Calculated properties

Formula  Symmetry  Case  Method  Remark  Top optical phonon [cm-1]  measured
ZnInAlS4  #82  -  DFT (r2SCAN)  without LO-TO splitting  440  -
Ca2GeSiN4  I-4  -  MACE-MPA-0+D3(BJ) (machine-learned potential)  without LO-TO splitting  806  -
SC16 GaAs  Pa-3  +2.25% biaxial strain in the (111) plane  bond-order (force field)  without LO-TO splitting  310  unstrained GaAs (F-43m): highest zone-centre phonon = 268.2 cm⁻¹ (far-infrared ellipsometry)
ZrNiCuAl  #186  -  DFT (PBEsol)  without LO-TO splitting  340  -
TiTa2W3N6  #156  -  PET-OMat-S (machine-learned potential)  without LO-TO splitting  620  -
AlRh2Si  #123  -  DFT (PBEsol)  without LO-TO splitting  403  -
La5LuIn2N2  #139  -  hybrid DFT (HSE06)  without LO-TO splitting  397  -
CdSnSTe  Pmm2  -  DFT (r2SCAN)  without LO-TO splitting  235  -
Pd2AuSn  #225  -  SevenNet-0 (machine-learned potential)  without LO-TO splitting  109  -
InB3Sb2As2  Amm2  -3% biaxial strain in the (001) plane  DFT (PBEsol)  without LO-TO splitting  604  -
BaZnS2O8  #148  -  r²SCAN+D4  without LO-TO splitting  1163  -
RuPt2Al4  #166  -  DFT (PBEsol)  without LO-TO splitting  360  -